Computed values

Within DFT (r2SCAN), RaRu2Ge2 (Fddd) is found to have an E_f of -0.46 eV atom⁻¹.
A dilute Fe impurity in Mn7GaN2 (P4/mmm) was studied in DFT (r2SCAN), where its Mn-site substitutional solution enthalpy of Fe equals -0.07 eV, its heat of solution of iron on the manganese sublattice at the solubility limit equals -0.07 eV and its change in supercell volume on replacing one manganese atom with iron equals -0.7 Å3.
the IrZn4(121) surface (I4/m) was studied in DFT (PBEsol), where its electron work function equals 4.68 eV.
AgAsO3 (R-3) was studied in hybrid DFT (HSE06), where its valence band complexity factor N_v*K* from HSE06 equals 9.7, its smallest principal hole effective mass (HSE06) equals 1.02 m0, its largest principal hole effective mass (HSE06) equals 2.46 m0, its smallest HSE06 direct gap between the top two valence bands near the band edge equals 0.00 eV, its assured N_v*K* for holes (HSE06) equals 5.7 and its assured m*_DOS,h (HSE06) equals 5.23 m0.
As measured, Ba2ZnS3 (Pnma) has a band gap of 3.18 eV (powder, optical absorption spectrum). Ba2ZnS3 (Pnma) was studied in hybrid DFT (HSE06), where its computed E_g^dir equals 2.94 eV and its computed band gap in the presence of spin-orbit coupling equals 2.91 eV.
V4CrRu (Cmmm) was studied in DFT (r2SCAN), where its theoretical density equals 7.68 g cm⁻³, its decomposition energy (negative if stable) equals 18 meV/atom, its cohesive energy (E_coh) equals 4.98 eV atom⁻¹ and its DOS at the Fermi level equals 0.44 per eV per atom.
Within r2SCAN+rVV10, Cs2NiFe(CN)6 (cesium nickel ferrocyanide) (Fm-3m) (remark: the magnetic order is undecided) is found to have a largest atom-resolved magnetic moment of 1.68 μ_B, a saturation magnetisation μ_0M_s of 0.09 T and an energy gain of the FM state over the most stable alternative spin configuration of 0.0 meV per magnetic atom.
In the lab, PtSi (Pnma) shows a work function of 5.4 eV (approximate mid-value of reported values). the orthorhombic platinum silicide(011) surface was studied in DFT (r2SCAN), where its electron work function equals 4.97 eV.